Computed values

- tantalum pentoxide in Cmmm, orthorhombic, substitutional Mo on the Ta site, 1 of 8 replaced: PBE0@PBE (remark: doubtful) computed widest gap near the Fermi level 2.338 eV [observed: undoped Ta2O5 (phase not stated): band gap = 3.9 eV]
- Cd2MnS3 in P3m1, trigonal, substitutional P on the S site (next to 3 Cd and 1 Mn), 1 of 12 replaced: DFT-PBEsol (remark: not the ground state) computed widest gap near the Fermi level 0.572 eV, computed gap between filled and empty levels 0.000 eV
- InGa3P3As in P1: DFT-r2SCAN computed widest gap near the Fermi level 1.373 eV, computed gap between filled and empty levels 1.373 eV
- ScGa2AlN4 in P3m1, trigonal: mBJ computed widest gap near the Fermi level 3.541 eV, computed gap between filled and empty levels 3.541 eV
- GeSi5 in P3m1, trigonal, substitutional Sb on the Ge site (site 2 of 2), 1 of 6 replaced: GFN1-xTB (tight binding) computed widest gap near the Fermi level 0.350 eV, computed gap between filled and empty levels 0.000 eV
- Sn3S5Se in P3m1, trigonal, substitutional As on the S site (site 5 of 5), 1 of 20 replaced: PBE0 computed widest gap near the Fermi level 0.846 eV, computed gap between filled and empty levels 0.000 eV, net spin moment of the cell 1 μB, largest spin moment on one atom 0.273 μB
- W3MoS5Se3 in Cm, monoclinic, neutral S-site vacancy (site 3 of 5), 24-atom supercell: DFT-HSE06 computed widest gap near the Fermi level 1.081 eV, computed gap between filled and empty levels 1.081 eV
- α-PbO2-type titanium dioxide, substitutional Ga on the Ti site, Ga doping level: 12.5%: DFT-r2SCAN computed widest gap near the Fermi level 2.675 eV, computed gap between filled and empty levels 0.000 eV [observed: TiO2 (Pbcn): band gap = 3.18 eV (powder, nanostructure, valence-loss EELS and UV-VIS diffuse reflectance)]
- 2H-tin disulfide, substitutional Br on the S site, +1.6% (0001) epitaxial strain, dopant fraction 1/18: PBE+D3(BJ) computed widest gap near the Fermi level 1.121 eV, computed gap between filled and empty levels 0.000 eV [observed: SnS2 (P-3m1): band gap = 2.1 eV (n-type)]
- MgZnO2 in Pmc2_1, orthorhombic, neutral O-site vacancy (site 2 of 2), 32-atom supercell: DFT-PBEsol computed widest gap near the Fermi level 2.183 eV, computed gap between filled and empty levels 2.183 eV [observed: Mg0.5Zn0.5O (alloy): band gap = 4.5 eV (film, metastable solid solution)]
- Pb2SeTe in Pm, monoclinic, neutral Pb-site vacancy (site 1 of 6), 24-atom supercell: LAK computed widest gap near the Fermi level 1.162 eV, computed gap between filled and empty levels 0.000 eV [observed: undoped PbSe0.5Te0.5 (alloy, Fm-3m): band gap = 0.3 eV (300 K, optical gap)]
- silica in P6_322, hexagonal, neutral O-site vacancy (site 1 of 2), 36-atom supercell: revPBE+D3 computed widest gap near the Fermi level 5.495 eV, computed gap between filled and empty levels 5.495 eV [observed: undoped SiO2 (amorphous, fused silica): band gap = 9.0 eV (298 K)]
- CdHgZn6S8 in P3m1, trigonal: PBE+D4 computed widest gap near the Fermi level 0.913 eV, computed gap between filled and empty levels 0.913 eV
- indium antimonide, neutral Sb-site vacancy, 32-atom supercell: DFT-PBE computed widest gap near the Fermi level 0.215 eV, computed gap between filled and empty levels 0.000 eV [observed: undoped InSb (sphalerite, F-43m): band gap = 0.18 eV (at Γ)]
- InGaAlAs3 in P3m1, Si substituting for Al, 25% Si: r2SCANh (remark: doubtful) computed widest gap near the Fermi level 0.694 eV, net spin moment of the cell 0.000 μB, largest spin moment on one atom 0.000 μB
- CaSbAsO6 in P312, trigonal: DFT-PBE computed widest gap near the Fermi level 3.103 eV, computed gap between filled and empty levels 3.103 eV
- Al2PSb in Ima2, orthorhombic: HSE06@PBE computed widest gap near the Fermi level 0.896 eV, computed gap between filled and empty levels 0.896 eV
- GeSi7 in P3m1, trigonal, neutral Si-site vacancy (site 3 of 7), 32-atom supercell: rVV10 computed widest gap near the Fermi level 0.548 eV, computed gap between filled and empty levels 0.548 eV
- chalcopyrite silver aluminum telluride, substitutional Hg on the Ag site, Hg doping level: 25%: vdW-DF computed widest gap near the Fermi level 0.773 eV, computed gap between filled and empty levels 0.000 eV [observed: undoped AgAlTe2 (I-42d): band gap = 2.35 eV]
- BeHgZn2Te4 in Pm, monoclinic, neutral interstitial Te, 32-atom supercell: revPBE computed widest gap near the Fermi level 0.991 eV, computed gap between filled and empty levels 0.991 eV
- In2Al3As5 in Cm, monoclinic, neutral As-site vacancy (next to 4 Al), 30-atom supercell: HSE03 computed widest gap near the Fermi level 0.221 eV, computed gap between filled and empty levels 0.056 eV, net spin moment of the cell 1 μB, largest spin moment on one atom 0.106 μB
- Ga3AlSb2As2 in P-4m2, tetragonal, substitutional Be on the Al site, 1 of 4 replaced: PBE+D3 computed widest gap near the Fermi level 0.420 eV, computed gap between filled and empty levels 0.000 eV
- boron arsenide, two-dimensional (2D) nanosheet: PBE+D3 computed widest gap near the Fermi level 0.740 eV, computed gap between filled and empty levels 0.740 eV
- W4Se7Te in P3m1, trigonal, substitutional Sb on the Se site (site 7 of 7), 1 of 21 replaced: r2SCAN+rVV10 computed widest gap near the Fermi level 0.403 eV, computed gap between filled and empty levels 0.000 eV